DFT results

HSE run on Cr1 Fr1 Te2 [R-3m] finished: modulus of rigidity (Hill average) = 20.59 GPa, Hill Young's modulus EH = 51.04 GPa, stiffness matrix element C11 = 62.68 GPa, stiffness matrix element C12 = 14.80 GPa, stiffness matrix element C13 = 18.70 GPa, stiffness matrix element C33 = 64.29 GPa
evGW@r2SCAN run on lanthanum copper oxyselenide [P4/nmm] finished: calculated direct gap Eg,dir = 2.999 eV; vs observed: band gap 2.8 eV (ZrCuSiAs type)
r²SCAN run on C1 Co2 Sc1 [P6_222], uniaxial strain ε = +2.4% along [1-100] finished: unit-cell parameter a = 4.783 Å, cell parameter along the c axis = 6.990 Å, theoretical density = 6.391 g cm⁻³, ⟨dNN⟩ = 2.048 Å, minimum first-shell coordination distance d_min of Sc = 2.600 Å, longest Sc bond length in the first coordination shell = 2.931 Å
EAM (force field) run on Ag6 Ni1 [R-3m] (remark: without LO-TO splitting) finished: highest phonon wavenumber at q = 0 (without LO–TO splitting) = 162 cm⁻¹
DFT-LDA run on Co2 Ru1 Si4 [R-3m] finished: density of states within about 0.2 eV of the Fermi energy = 0.469 states/eV per atom
MVS run on Br6 Ge1 Mn2 [C2/m] (remark: doubtful) finished: effective mass of electrons = 1.61 m₀
HSE run on Al3 O12 Sc3 W1 [R3] finished: calculated Eg = 5.0 eV
HISS run on Ge1 P1 Pt5 [P4/mmm], with the lattice vectors of Pt5SnP finished: density of states within about 0.2 eV of the Fermi energy = 0.302 states/eV per atom
GGA-PBEsol run on GaAlBP3 [Imm2] finished: direction-averaged hole mass mh (harmonic mean) = 0.279 m₀
HSE03 run on C4 Nb4 Ti1 [I4/m], uniaxial strain ε = +2% along [110] finished: calculated Eg = 0.0 eV
PBE0 run on ordered Cd0.5Zn0.5Se [Pna2_1] finished: calculated direct gap Eg,dir = 2.541 eV; vs observed: Cd0.5Zn0.5Se (alloy, F-43m): band gap 2.1 eV (experimental value quoted from Adachi's 2009 compilation)
PBEsol+DMFT run on Al5 Mn3 [Cmmm], +1.5% (001) biaxial strain finished: calculated Eg = 0.0 eV
r2SCAN+D3(BJ) run on C4H5BrN2O [P-1], at 3 GPa (remark: without LO-TO splitting) finished: highest phonon wavenumber at q = 0 (without LO–TO splitting) = 3637 cm⁻¹
v2-sregTM run on Co2S [Cmcm] finished: density of states within about 0.2 eV of the Fermi energy = 0.914 states/eV per atom
MACE-MPA-0 (machine-learned potential) run on S4 Sn3 Te4 V1 [C2] finished: formation enthalpy = -0.3 eV/atom
r²SCAN run on Fe7 Sn1 [I4/mmm], uniaxial ε_[001] = -3%, ε⊥ = 0 finished: magnetic moment = 2.2 μB per atom
GGA-PBEsol run on Co5 W1 [Cmmm] finished: cell volume per atom = 11 Å^3/atom
r²SCAN run on ordered Sn2ZnS1.5Se1.5 [C2/m], at 4.5 GPa finished: cell volume per atom = 22 Å^3/atom
MACE-MPA-0 (machine-learned potential) run on Bi1 In2 Ni3 [P6/mmm], +1.5% (0001) biaxial strain finished: ΔE vs. the undeformed cell = 3.882 meV/atom, mean biaxial stress (tension positive) = 2.200 GPa
r²SCAN run on Ag2 Ge1 Hg1 S4 [I-42m] finished: cell volume per atom = 23 Å^3/atom
rSCAN run on Co1 Li4 S7 Sn2 [C2] finished: largest local spin magnetic moment μ_spin = 2.458 μB
GGA-PBEsol run on Ca2 Sc3 Se6 [C2/m], with the lattice vectors of Ca2Sc3S6 finished: K0 = 91 GPa
LAK run on Cd4 S2 Se3 Sn1 [R-3m], with the lattice vectors of Pb4SnS2Se3 (remark: doubtful: the gap is so narrow that the bands may be crossed or inverted) finished: calculated Eg = 0.1 eV
MN15-L run on rutile vanadium dioxide, uniaxial ε_[110] = -2.25%, ε⊥ = 0 finished: density of states within about 0.2 eV of the Fermi energy = 0.406 states/eV per atom, electron spin polarization in an energy window around EF = 100 %, largest local spin magnetic moment μ_spin = 1.265 μB